Within PET-OMat-S (machine-learned potential), Cs4ZnCl6 (Im-3m) (-1.5% uniaxial strain along [001]) is found to have a cell volume per atom of 43.2 Å³ per atom.
Within PBE+D3, selenium (P3121) (+2% uniaxial strain along [0001]) is found to have a cell volume per atom of 25.7 Å³ per atom. Experiment gives unstrained Se (P3221) a volume of 27.10 Å³/atom (diffraction).
MgZn5O6 (P3m1) (+2% biaxial strain in the (0001) plane) was studied in PBE, where its cell volume per atom equals 12.6 Å³ per atom.
Within PBE, HfTaV2Si4 (Pmmm) is found to have a cell volume per atom of 14.9 Å³ per atom.